Computed values

Compound  Symmetry  Case  Theory  Remark  Result  expt.
Ta-Nb-Ru compound TaNb2Ru5  Pbam, No. 55  W at the Ta position (W_Ta), on 1 of 4 sublattice sites  r2SCAN+SOC  doubtful: it includes the strain energy of another functional's geometry  substitution energy 1.03 eV  -
Ag-Sn compound Ag3Sn  Imm2, No. 44  -  LDA  doubtful: it includes the strain energy of another functional's geometry  formation energy 0.03 eV per atom  Ag3Sn (Pmmn): formation enthalpy -18.76 kJ/mol (298.15 K, solid-state EMF at 327-427 K)
Hf4Ru7Si6 (hafnium ruthenium silicide)  Im-3m, No. 229  neutral Hf vacancy (V_Hf), 34-atom supercell  HSE03  -  density of states within about 0.4 eV of the Fermi level 0.473 states/eV per atom  -
IrNiSe4  C2/m  Te substituting for Se (next to 2 Ir and 1 Ni), 1 in 24  rVV10  -  density of states within about 0.4 eV of the Fermi level 0.522 states/eV per atom  -
Ba-Ir-In compound BaIrIn4  Pmma, No. 51  Al at the In position (Al_In) (next to 2 Ir), on 1 of 16 sublattice sites  HSE06  -  density of states within about 0.4 eV of the Fermi level 0.296 states/eV per atom  -
CoNi2Al2  I4/mmm  -  EAM (force field)  doubtful: it relaxed to a cell whose proportions differ from the given one's by over 8%  volume 10.8 Å³ per atom  -
Ca2AlGeAs  P-1, No. 2  neutral As vacancy (V_As), 30-atom supercell, elemental reference states  SCAN+rVV10  doubtful: it includes the strain energy of another functional's geometry  formation energy 3.24 eV  -
chalcopyrite CdGeAs2  -  Al at the Ge position (Al_Ge), on 1 of 10 sublattice sites  HSE06  -  computed widest gap near the Fermi level 0.600 eV; computed gap between filled and empty levels 0.000 eV  undoped CdGeAs2 (I-42d): band gap 0.57 eV
Mg2Pb2Se3Te  P1, No. 1  neutral Mg vacancy (V_Mg) (next to 5 Se and 1 Te), 32-atom supercell, elemental reference states  HSE06  doubtful: it includes the strain energy of another functional's geometry  formation energy 3.52 eV  -
Nb-Au compound Nb3Au2  -  (110)-oriented slab, thickness ~10 Å, Ti replacing the outermost Nb atoms  HSE06  -  magnetic moment 0.51 μB per atom  -
Ta2NbVN4  P-6m2  -  SevenNet-0 (machine-learned potential)  -  shear modulus (Hill average) 119.2 GPa; Young's modulus (Hill average) 319.3 GPa; elastic constant C11 507.2 GPa; elastic constant C12 254.8 GPa; elastic constant C13 187.1 GPa; elastic constant C33 733.9 GPa  -
D019 Ti3Sn  P63/mmc  (10-10) surface, 15.2 Å film  PBEsol  -  work function 4.31 eV  -
Ni3AgIn2  P-6m2  Zn substituting for In (6-fold site), 1 in 12  PET-OMat-S (machine-learned potential)  -  substitution energy 0.30 eV  -
ordered WS1.5Te0.5  P2/m, No. 10  -  optB88-vdW  -  computed band gap 0.62 eV  -
tetragonal SrTiO3  I4/mcm  Pb substituting for Sr, 1 in 8  HSE06  doubtful: it includes the strain energy of another functional's geometry  substitution energy 4.71 eV  -
Sr2Pt6BSb  R-3m, No. 166  P at the B position (P_B), on 1 of 4 sublattice sites  HSE06  -  density of states within about 0.4 eV of the Fermi level 0.333 states/eV per atom  -